compound & symmetry & case & method & remark & result & observed \\
\hline
Cd$_2$Zn$_3$BeS$_4$Se$_2$ & P1, #1 & - & r2SCAN & - & mean separation ⟨d⟩ between zinc and its 4 closest neighbors 2.365 Å & - \\
Ge$_2$C$_3$ & C2/m, #12 & at the lattice parameters of Si$_2$C$_3$ & evGW0@r2SCAN & - & theoretical minimum vertical band gap 1.428 eV & - \\
CdB$_2$SiO$_6$ & R-3, #148 & - & SCAN+rVV10 & - & heat of formation -2.54 eV per atom & - \\
Cu$_2$BaSiSe$_2$Te$_2$ & C2, #5 & - & rev-vdW-DF2 & - & theoretical minimum vertical band gap 1.179 eV & - \\
calcite (CaCO$_3$) & - & - & MGGAC & - & theoretical minimum vertical band gap 6.343 eV & - \\
Ba2ScLiO4 & P4/mmm & - & SCAN+rVV10 & - & heat of formation -3.04 eV per atom & - \\
Sn$_2$CdAs$_2$ & R-3m, #166 & +3% shear, axes [11-20] and [1-100] & LDA & without LO-TO splitting & highest Γ-point phonon frequency 180 cm-1 & - \\
AlScSi & I4/mmm, #139 & - & PBEsol & - & elastic constant C$_{33}$ 239.2 GPa; elastic constant C$_{44}$ 39.08 GPa; polarization-averaged intraband plasma energy 4.276 eV; unscreened plasma energy in the basal plane 4.337 eV; Drude ħω_p (c-axis component) 4.150 eV; ρ$_{0λ}$ averaged over transport directions 14.45 10⁻¹⁶ Ω m² & - \\
Sn$_2$TiS$_3$Se$_3$ & R3, #146 & - & rVV10 & - & heat of formation -0.63 eV per atom & - \\
TaO & P4/nmm, #129 & - & optPBE-vdW & - & volume 11.8 Å³/atom & TaO (Fm-3m): volume = 10.81 Å³/atom (diffraction) \\
Mn2Fe3 & Fmmm & at 6 GPa & PBEsol & without LO-TO splitting & highest Γ-point phonon frequency 333 cm-1 & - \\
ordered In$_{0.25}$Al$_{0.75}$P$_{0.75}$Sb$_{0.25}$ & Pmm2, #25 & - & HSE06 & - & volume 23.7 Å³/atom & - \\